Task: estimate the DFT (r2SCAN) result for MgScSe2I (I-4m2) (at 4.5 GPa).
Answer: volume 27.1 Å³ per atom

Q: What does DFT (r2SCAN) give for a two-dimensional structure of platinum(II) sulfide (remark: without LO-TO splitting)?
A: The highest zone-center phonon frequency is 325 cm⁻¹.

Task: estimate the SevenNet-0 (machine-learned potential) result for In2GeSnO7 (Cm).
Answer: shear modulus (Hill average) 38.81 GPa, Young's modulus (Hill average) 102.8 GPa, Poisson's ratio (Hill average) 0.325, longitudinal speed of sound in a polycrystal 5.170 km/s, transverse speed of sound in a polycrystal 2.633 km/s and elastic Debye temperature 361.3 K

Task: estimate the SevenNet-l3i5 (machine-learned potential) result for a two-dimensional structure of indium(III) telluride (+2% biaxial strain in its plane).
Answer: energy relative to the unstrained cell 4.196 meV/atom and mean in-plane stress, positive in tension 1.020 N/m

Q: What does DFT-PBEsol give for LiInO2 (R-3m) (-0.75% uniaxial strain along [0001])?
A: The lowest optical phonon at the zone centre (negative if imaginary) is 121.9 cm⁻¹.

Task: estimate the PET-OMAD-S (machine-learned potential) result for PbSnC2 (P-4m2).
Answer: volume 17.0 Å³ per atom

Task: estimate the DFT (LDA) result for PtPdGe2 (P2_1/m) (+1.5% uniaxial strain along [010]).
Answer: calculated band gap 0.00 eV

Task: estimate the DFT-PBEsol result for Hg2SSe (P3m1).
Answer: shear modulus (Hill average) 14.60 GPa, Young's modulus (Hill average) 40.23 GPa, elastic constant C11 75.32 GPa, elastic constant C12 47.80 GPa, elastic constant C13 39.63 GPa and elastic constant C33 87.86 GPa

Task: estimate the DFT-PBEsol result for Mn3SeTe2 (Imm2) (remark: doubtful).
Answer: formation energy 0.05 eV per atom

Q: What does DFT-PBEsol give for YGaAl2N4 (P-42m)?
A: The volume is 12.4 Å³ per atom.

Q: What does DFT-PBEsol give for Zr2GeSiO8 (P-4m2)?
A: The lattice constant a is 5.917 Å, the lattice constant c is 8.390 Å, the density is 2.324 g/cm³, the mean distance to the nearest neighbour is 1.727 Å, the shortest distance from Ge to its first shell of neighbours is 1.738 Å and the longest distance from Ge to its first shell of neighbours is 1.738 Å.

Task: estimate the DFT-PBE result for Ba4SrSn5O15 (P4/mmm).
Answer: calculated smallest direct gap 1.181 eV

Task: estimate the DFT-PBEsol result for Cd5Al3 (Amm2) (-1% biaxial strain in the (001) plane).
Answer: calculated band gap 0.00 eV

Q: What does DFT-PBE give for BC2P (P222_1) (-3.6% uniaxial strain along [100])?
A: The volume is 8.2 Å³ per atom.

Q: What does DFT-PBE give for TaWC2 (R-3m) (-4.5% biaxial strain in the (10-10) plane)?
A: The calculated band gap is 0.00 eV.

Q: What does HSE06@PBE give for Cs2LiSbI6 (Fm-3m)?
A: The calculated smallest direct gap is 2.761 eV.

Q: What does DFT (LDA) give for Ca2NF (P-3m1)?
A: The formation energy is -2.44 eV per atom.

When YTaO4 (P2/c) is measured, a = 5.109, c = 5.296 Å (powder, synchrotron X-ray diffraction, on the paper's own axes). When YTaO4 (M' monoclinic, P2/c) is measured, the density is 7.55 g/cm³ (lightly doped phosphor).
Q: What does DFT-PBE give for M'-type yttrium tantalate?
A: The lattice constant a is 5.148 Å, the lattice constant b is 5.539 Å, the lattice constant c is 5.335 Å, the density is 7.334 g/cm³, the mean distance to the nearest neighbour is 1.991 Å and the β of the conventional cell is 96.46 °.

Task: estimate the LAK result for HfNbAlC (P-3m1).
Answer: density of states within about 0.2 eV of the Fermi level 0.312 states/eV per atom

Q: What does PET-OMAD-S (machine-learned potential) give for In3As2Sb (Imm2)?
A: The bulk modulus is 48 GPa.

Task: estimate the rVV10 result for SrCaS2 (P4/mmm).
Answer: volume 25.6 Å³ per atom

Measurements on ZnSe (F-43m) find a melting point of 1520 °C, or 1793 K, a shear modulus of 29.1 GPa, a Young's modulus of 67 GPa (zincblende), a C11 of 82.6 GPa (298 K) and a C12 of 48.81 GPa (cubic, single crystal, 298 K, constant E).
Task: estimate the DFT (r2SCAN) result for zinc selenide.
Answer: melting point 1626 K, shear modulus (Hill average) 30.80 GPa, Young's modulus (Hill average) 79.94 GPa, elastic constant C11 91.27 GPa and elastic constant C12 53.14 GPa

Q: What does HSE06@PBE give for a two-dimensional structure of AgBiCl4 (+2% uniaxial strain along a shortest lattice vector)?
A: The electron affinity is 4.40 eV.

Task: estimate the vdW-DF-cx result for InGaSe2 (P4/mmm) (+4.5% biaxial strain in the (001) plane).
Answer: lowest optical phonon at the zone centre (negative if imaginary) -37.05 cm⁻¹